Calculated properties

the Cs-Cd-In compound CsCdIn2 (space group Cmcm, no. 63) was studied in r2SCAN+rVV10, where its mean atomic volume equals 38.8 Å³/atom.
Within r2SCAN meta-GGA, NiAl (nickel monoaluminide) (space group P213, no. 198) is found to have a mean atomic volume of 12.0 Å³/atom. Experimentally, NiAl (Pm-3m) has a volume of 11.96 Å³/atom (diffraction).
Within r2SCAN+rVV10, Th2Te5 (thorium telluride) (space group I4/mmm, no. 139) is found to have a mean atomic volume of 31.8 Å³/atom.
Within r2SCAN meta-GGA, the Mg-In compound Mg3In (space group I4/mmm, no. 139) is found to have a mean atomic volume of 22.2 Å³/atom.